When TaNbP2 [Imm2, no. 44] (-3% (010) biaxial strain) is calculated with PET-MAD-S 1.6 (machine-learned potential) (remark: without LO-TO splitting), the top zone-centre optical mode is 389 1/cm.
When InAlN2 [P3m1, no. 156] (-1.5% [0001] uniaxial strain) is calculated with DFT (PBEsol), the average lateral strain is 0.445 %.
When Mn3Ni3Sn2 [Amm2, no. 38] (-1.2% (001) biaxial strain) is calculated with DFT (PBEsol), the net spin moment is 0.85 μB/atom. Experimentally, unstrained Ni1.5Mn1.5Sn (alloy, Fm-3m) has a saturation moment per atom of 1 μB (3 K, SQUID M(H) extrapolated from 7 T to zero field).
When CdZn4S4Te [R3m, no. 160] is calculated with DFT (PBE), the formation energy from the elements is -0.63 eV atom⁻¹.